First-principles data

formula, symmetry, case, expt., theory, cell volume per atom [Å³ per atom]
SrSc2ZrO6, P-3m1, -, -, DFT (PBEsol), 13.4
Al3GaN2P2, P3m1, -, -, DFT (PBEsol), 15.3
B3N2P, C222, at 3 GPa, -, PET-MAD-S 1.6 (machine-learned potential), 7.8
Cd3Se4TeZn2, Cm, at 4 GPa, -, DFT (PBEsol), 25.1
Ru2Al3, I4/mmm, -, -, PET-OMat-S (machine-learned potential), 13.8
As2Mg6NP, Fm-3m, -, -, r2SCAN meta-GGA, 18.0
CoGe4Ni, R-3m, at 7.5 GPa, -, DFT-LDA, 13.6
GaSb3Se4Te2, R3m, (0001)-plane biaxial strain: +1.6%, -, optB88-vdW, 29.2
GaLi2LuS4, I-4, -, -, PET-MAD-S 1.6 (machine-learned potential), 22.1
brownmillerite Sr2In2O5, Ima2, +1.2% biaxial strain in the (100) plane, unstrained Sr2In2O5 (Ima2): volume = 15.46 Å³/atom (diffraction), DFT (PBEsol), 15.6
chalcopyrite copper gallium telluride, I-42d, -, -, r2SCAN+SOC, 27.4
Cs2HgI, Cmcm, -, -, HISS, 58.3